Calculated properties

DFT (PBEsol) predicts that Hf6ZrNbN8 [C2] has a volume of 11.3 Å³/atom.

DFT (PBEsol) gives a (010)-oriented surface of RuPdGeSi [Pmn2$_{1}$] (11.3 Å thick film) (remark: doubtful) a work function of 4.79 eV.

PBEsol+DMFT gives Vac$_\text{Pd}^{×}$ in PdNiIn$_{4}$ [Fmmm] (24 atoms per supercell) a largest lasting moment of a d shell in the paramagnet of 0.055 μB and a largest instantaneous moment of a d shell of 0.962 μB.

DFT (PBEsol) predicts that a (010)-oriented surface of SrMg$_{5}$In$_{2}$ [Immm] (4.3 Å thick film) has a surface energy of 0.72 J/m2.

r2SCAN+rVV10 predicts that a (11$\bar{2}$0)-oriented surface of Ru$_{5}$Ni$_{3}$ [P$\bar{6}$m2] (4.0 Å thick film) (remark: doubtful: it includes the strain energy of another functional's geometry) has a surface energy of 3.33 J/m2.

r2SCAN meta-GGA predicts that a sheet of In2Ga2S3Te3 has a lattice constant a of 3.941 Å, a lattice constant b of 6.663 Å and a height between the outermost atoms of 8.011 Å.

PET-OMat-S (machine-learned potential) predicts that a neutral Mn vacancy (next to 3 Mn, 5 Ru and 6 V) in V2Mn3Ru3 [R3m] (32-atom cell, from the pure elements) has a formation energy of 1.86 eV.

HSE06 hybrid DFT gives the (110) surface of Hf2TaNi [P4/mmm] (11.0 Å film) a calculated band gap of 0.00 eV.

HSE06 hybrid DFT gives Ni substituting for Pd in Pd2AgSn [Fm-3m] (6.25% Ni) a density of states within about 0.4 eV of the Fermi level of 0.285 states/eV per atom.

r2SCAN meta-GGA gives KNa$_{2}$P [Pmmn] a volume of 28.0 Å³/atom.

DFT-LDA gives a (010)-oriented surface of NbCoB$_{2}$ [Pnma] (6.3 Å thick film) a work function of 4.62 eV.

r2SCAN+SOC gives Hf$_{2}$MoPd [P4/mmm] (remark: doubtful: it includes the strain energy of another functional's geometry) a formation energy of -0.46 eV/atom.

DFT (PBEsol) gives Rh$_{4}$P$_{4}$SeS$_{3}$ [R3] a hole mass (harmonic mean over directions) of 0.413 m_e, a median energy of the optical transitions of 3.284 eV and an energy of mixing from RhPSe and RhPS in the P213 structure of 10.90 meV/atom.

r2SCAN meta-GGA gives C substituting for N in Ta3Zn2N [P4132] (1 in 4) a lattice constant a of 6.967 Å, a mean distance from the doped site to its 6 nearest neighbours of 2.182 Å and a change in volume per atom of 0.670 %.

HSE06 hybrid DFT predicts that Ba$_{2}$Cu$_{2}$O$_{3}$ [C2/m] has a calculated band gap of 3.50 eV.

HSE06+D3 predicts that Sb$_{6}$Se$_{4}$S$_{2}$Te$_{3}$ [P$\bar{1}$] has a density of 5.754 g/cm³, a mean distance to the nearest neighbour of 2.682 Å, a lattice constant a of 7.040 Å, a lattice constant b of 7.062 Å, a lattice constant c of 10.22 Å and a mean distance from Sb to its 6 nearest neighbours of 2.959 Å.

rVV10 gives a free-standing 2D crystal of ZrTaSn$_{2}$Se$_{8}$ [P2/m] (1-layer-thick film) a calculated band gap of 0.00 eV.

DFT (PBEsol) gives Sr3V2O8 [R-3m] a volume of 13.8 Å³/atom. In experiments on Sr3V2O8 (R-3m), the volume is 14.10 Å³/atom (diffraction).

HSE06 hybrid DFT gives Na$_{3}$Ba$_{2}$SrAsSb$_{2}$ [Amm2] a density of 4.227 g/cm³, a mean distance to the nearest neighbour of 3.221 Å, a lattice constant a of 4.912 Å, a lattice constant b of 14.30 Å, a lattice constant c of 8.383 Å and a mean distance from Ba to its 11 nearest neighbours of 3.697 Å.

HSE06 hybrid DFT gives B$_\text{i}^{×}$ in Au$_{5}$Cu$_{3}$Sn$_{8}$ [P$\bar{3}$m1] (48-atom cell, chemical potentials of the pure elements) (remark: doubtful: it includes the strain energy of another functional's geometry) a formation energy of 3.09 eV.

MACE-MPA-0 (machine-learned potential) gives HfTi$_{5}$Co$_{4}$Li$_{6}$ [Amm2] a formation energy of -0.01 eV/atom.

r2SCAN meta-GGA predicts that a (100)-oriented surface of ZrRhPdAl [I$\bar{4}$m2] (4.1 Å thick film) has a work function of 3.53 eV.

HSE06+D3 gives AgAuCl$_{4}$ [C2/c] a volume of 25.6 Å³/atom. In the lab, it shows a volume of 24.88 Å³/atom (diffraction).

r2SCAN meta-GGA predicts that Rh$_\text{Ir}^{×}$ (site 1 of 2) in MoIr$_{6}$Rh [P$\bar{6}$m2] (24 atoms per supercell) has a mean outward shift of the defect site's first shell of neighbours of 0.001 Å and a largest shift of a host atom of 0.006 Å.

HSE12 gives Nb$_{4}$GeSe$_{8}$ [F$\bar{4}$3m] a calculated band gap of 0.00 eV.

r2SCAN meta-GGA predicts that a (100)-oriented surface of YNbAsO [P4/nmm] (5.9 Å thick film) has a surface energy of 1.69 J/m2.

MACE-MPA-0 (machine-learned potential) predicts that Te$_\text{Se}^{×}$ (site 4 of 4) in Pb$_{6}$SSe$_{4}$Te [P1] (36-atom cell, chemical potentials of the pure elements) has a formation energy of 0.38 eV.

DFT (PBEsol) predicts that O$_\text{i}^{×}$ in GaTaO$_{4}$ [Pnc2] (24-atom cell, chemical potentials of the pure elements) has a formation energy of 1.56 eV.

HISS gives 1T-SiTe$_{2}$ (remark: doubtful) a density of states within about 0.4 eV of the Fermi level of 0.248 states/eV per atom.

DFT (PBEsol) predicts that La$_{2}$Pd$_{4}$GaAl$_{3}$ [C222] has a density of states within about 0.4 eV of the Fermi level of 0.669 states/eV per atom.

DFT (PBEsol) predicts that Fe substituting for W in TiNbWAl5 [P4/mmm] (1 in 4) has a density of states within about 0.4 eV of the Fermi level of 0.531 states/eV per atom, a spin polarisation near the Fermi level of -6.86 %, a net spin moment of the cell of 3.542 μB and a largest spin moment on one atom of 2.616 μB.

DFT (PBEsol) predicts that B$_\text{C}$ (site 3 of 4) in ZrTi$_{5}$C$_{6}$ [P4/mmm] (1 in every 24 substituted) has a substitution energy of 1.43 eV.